First-principles data

According to MACE-MPA-0 (machine-learned potential), PdPtSi₄ (Fdd2, orthorhombic) has a volume of 16.2 Å³ per atom.
According to r2SCAN, SnSTe (Imma, orthorhombic) has a volume of 28.6 Å³ per atom.
Experimentally, Y2S3 (P21/m) has a volume of 23.57 Å³/atom (293 K, diffraction). At the PBEsol level, yttrium sulfide (Pnma, orthorhombic) shows a volume of 20.7 Å³ per atom.
At the rVV10 level, MoVSeTe₃ (C2/m, monoclinic) shows a volume of 25.0 Å³ per atom.
According to r2SCAN+D3(BJ), WSTe (Imm2, orthorhombic) has a volume of 21.7 Å³ per atom.
At the PBEsol level, HfNb₂Mo (P4/mmm, tetragonal) shows a volume of 17.8 Å³ per atom.
At the r2SCAN+D3(BJ) level, Ta₂W₂S₃Se₅ (Cm, monoclinic) shows a volume of 20.4 Å³ per atom.
According to PBEsol, Pt₂Fe₂NiSi₂ (Cm, monoclinic) has a volume of 12.4 Å³ per atom.
According to r2SCAN, Fe₅Co₄ (I4/mmm, tetragonal) has a volume of 11.4 Å³ per atom.
At the AM05+U level, K₄AuCuAsP (Cm, monoclinic) shows a volume of 27.7 Å³ per atom.
According to PET-MAD-S 1.6 (machine-learned potential), Zr₃Mo₂ (I4/mmm, tetragonal) has a volume of 19.9 Å³ per atom.
According to PBEsol, Y5ScSiSe3S2 (Cm) has a volume of 21.8 Å³ per atom.